{"formula": "tetragonal Rh₂CuAl", "sg": "P4/mmm", "xc": "DFT-PBEsol", "enthalpy of formation [eV/atom]": -0.52}
{"formula": "rock-salt tin(II) telluride", "sg": "Fm3̄m", "xc": "DFT-PBEsol", "G_VRH [GPa]": 32.08, "modulus of elasticity (Hill average) [GPa]": 78.89, "stiffness matrix element C11 [GPa]": 142.1, "stiffness matrix element C12 [GPa]": 1.88, "stiffness matrix element C44 [GPa]": 17.84, "Poisson's ratio (Voigt–Reuss–Hill average)": 0.230, "measured": "shear modulus = 19.7 GPa (ultrasonic pulse echo), Young's modulus = 51.2 GPa (ultrasonic pulse echo), C11 = 109.3 GPa (cubic, 293 K), C12 = 2.1 GPa (cubic, 293 K), C44 = 11.72 GPa (298 K), Poisson's ratio = 0.267 (isotropic average of measured elastic constants)"}
{"formula": "tetragonal Cd₂HgSTe₂", "sg": "I4̄m2", "xc": "DFT-PBEsol", "frequency of the lowest Γ-point optical mode (negative values denote imaginary frequencies) [cm⁻¹]": 22.44, "isotropic average of the lattice thermal conductivity tensor at 300 K [W/m·K]": 1.603, "basal-plane (⊥ c) lattice thermal conductivity at T = 300 K [W/m·K]": 1.837, "Tr(κL)/3 at 300 K with zero isotopic mass variance [W/m·K]": 1.615}
{"formula": "rhombohedral KNa₄Br₅", "sg": "R3̄m", "case": "with the lattice vectors of KNa₄Cl₅", "xc": "DFT (LDA)", "calculated band gap Eg [eV]": 4.65}
{"formula": "cubic magnesia (MgO)", "sg": "Fm3̄m", "case": "+1.2% (110) biaxial strain", "xc": "rigid-ion Morse (force field)", "E(ε) − E(0) [meV/atom]": 2.844, "mean in-plane stress σ∥ (positive = tensile) [GPa]": 3.924}
{"formula": "chalcopyrite magnesium silicon phosphide", "case": "-1.5% strain applied along the [001] axis", "xc": "DFT-HSE06", "calculated band gap Eg [eV]": 1.92, "measured": "unstrained MgSiP2 (chalcopyrite, I-42d): band gap = 2.34 eV (UV-vis-NIR transmittance)"}
{"formula": "trigonal Eu₂O₂Se", "sg": "P3̄m1", "case": "-3% strain applied along the [112̄0] axis", "xc": "DFT-PBEsol", "remark": "without LO-TO splitting", "highest phonon wavenumber at q = 0 (without LO–TO splitting) [cm⁻¹]": 396}
{"formula": "orthorhombic InGaAlN₃", "sg": "Pmm2", "xc": "PBEsol+D3(BJ)", "hole effective mass (harmonic mean over directions) [m0]": 0.832}